Calculated properties

* TiPdAl (P6₃/mmc), (101̄0) face, 3.8 Å thick layer: MACE-MPA-0 (machine-learned potential) surface energy 1.81 J/m²
* SrLaY2Co (P4/mmm), neutral Sr vacancy, 30-atom cell, from the pure elements: HSE06 hybrid DFT (remark: doubtful: it includes the strain energy of another functional's geometry) formation energy 1.11 eV
* Pt3Pd3Ge2Si (P3), neutral Ge vacancy (3-fold site), 27-atom cell: OFR2 density of states within about 0.4 eV of the Fermi level 0.363 states/eV per atom
* Mg₂Cd₅S₅Se₂ (Cm), chlorine-on-sulfur substitution (Cl_S) (site 5 of 5), with 20% chlorine: HSE06 hybrid DFT theoretical widest gap near the Fermi level 1.478 eV, theoretical gap between filled and empty levels 0.000 eV
* Sc₂Au₃Ag, film, in (110) orientation,, ≈12-Å-thick layer: SG4 work function 4.11 eV
* Fe2CoPt2Ni (P4mm), (110) surface, 5.6 Å film: HSE06 hybrid DFT work function 4.71 eV
* Sc₅AsSe₄ (Immm): PET-OMAD-S (machine-learned potential) shear modulus (Hill average) 45.79 GPa, Young's modulus (Hill average) 117.7 GPa, Poisson's ratio (Hill average) 0.285, longitudinal speed of sound in a polycrystal 5.410 km/s, transverse speed of sound in a polycrystal 2.968 km/s, elastic Debye temperature 365.0 K
* ScCo₂ZnGe₂ (P3̄m1): r2SCAN-L (remark: doubtful: it includes the strain energy of another functional's geometry) formation energy -0.35 eV per atom
* LaPSe (Pnma), (110) face, 10.3 Å thick layer: DFT (PBEsol) ionization potential 3.80 eV
* YPdAs₂ (C2/m), neutral hydrogen in an interstitial position (Hᵢ), 32 atoms per supercell: r2SCAN meta-GGA largest shift of a host atom 0.345 Å
* WTaMoRu₅ (Cm): rev-vdW-DF2 density of states within about 0.4 eV of the Fermi level 0.882 states/eV per atom
* In₄Se₃S (R3m), neutral indium-on-selenium antisite defect (In_Se) (site 1 of 3), 32-atom supercell, elemental reference states: DFT-LDA (remark: doubtful: it includes the strain energy of another functional's geometry) formation energy 2.52 eV
* CsKLaBiSe₄ (P2/m): r2SCAN meta-GGA bulk modulus 35 GPa
* Ba₂Pb (Pnma), (001) face, 21.2 Å thick layer: SG4 (remark: doubtful: it includes the strain energy of another functional's geometry) surface energy 0.71 J/m²
* YB (Cmcm), (100) face, 8.8 Å thick layer: DFT (PBEsol) surface energy 1.78 J/m²
* In2Al3P5 (Cm), Zn substituting for Al (site 2 of 3), 1 in 9: r2SCAN+D4 (remark: doubtful: it includes the strain energy of another functional's geometry) substitution energy 1.63 eV
* La₂Zn₄SnGe₃ (C222), aluminum-on-germanium substitution (Al_Ge) (4-fold site), 1 out of 9: optB88-vdW (remark: doubtful: it includes the strain energy of another functional's geometry) substitution energy -0.39 eV
* MgYAl₄ (Immm), (100) face, 8.9 Å thick layer: MS-B86bl work function 3.97 eV
* Mg₃Y₂Au₄ (P3̄m1), (101̄0) face, 16.4 Å thick layer: MS0 (remark: doubtful: the cells may differ in a second way, such as a distortion that only some of them made, so their differences needn't come from the stated change) work function 3.45 eV
* IrPt (P4/nmm), (100) face, 6.8 Å thick layer: vdW-DF (remark: doubtful: it includes the strain energy of another functional's geometry) surface energy 2.32 J/m²
* alpha-cerium dicarbide: r2SCAN meta-GGA volume 14.9 Å³ per atom [experiment: volume = 16.21 Å³/atom (diffraction)]
* TiSiC2 (Pmc21), (010) surface, 11.9 Å film: r2SCAN meta-GGA surface energy 2.29 J/m²
* CoPt₃Cu₈Al₂ (Pm): DFT (PBEsol) net magnetic moment 0.13 μB per atom
* Ir₂RhCo₃ (P3m1), (112̄0) face, 6.6 Å thick layer: HSE06 hybrid DFT net magnetic moment 1.23 μB per atom
* Sc₆MgZnO₂ (Fm3̄m): r2SCAN meta-GGA density of states within about 0.4 eV of the Fermi level 0.504 states/eV per atom, shear modulus (Hill average) 75.49 GPa, Young's modulus (Hill average) 180.4 GPa, energy of mixing from Sc3ZnO and Sc3MgO in the Pm-3m structure 11.47 meV/atom, Poisson's ratio (Hill average) 0.195, longitudinal speed of sound in a polycrystal 7.256 km/s
* InGaSe2 (P4/mmm): HSE06 hybrid DFT theoretical band gap 0.00 eV
* SrPb₂Te₂Se (C2/m): DFT-LDA theoretical band gap 1.13 eV
* Cu₂FeAlO₄ (P3̄m1), (112̄0) face, 4.2 Å thick layer: r2SCAN meta-GGA (remark: doubtful: the cell's symmetry or starting geometry may have kept it from a lower structure) density of states within about 0.2 eV of the Fermi level 0.217 states/eV per atom, spin polarisation near the Fermi level 55.80 %, largest spin moment on one atom 3.980 μB
* Pd₇In (Fm3̄m), gallium-on-indium substitution (Ga_In), 1 out of 4: r2SCAN+SOC substitution energy 0.05 eV
* WRu₂Ni (P4/mmm), neutral nickel-on-tungsten antisite defect (Ni_W), 32 atoms per supercell: r2SCAN meta-GGA mean outward shift of the defect site's first shell of neighbours -0.008 Å, largest shift of a host atom 0.010 Å
* CaAuMg₂Ga (Fmm2): r2SCAN meta-GGA density of states within about 0.4 eV of the Fermi level 0.522 states/eV per atom
* Pd₂Cu₇Al₂Sn (Imm2): DFT (PBEsol) volume 13.1 Å³ per atom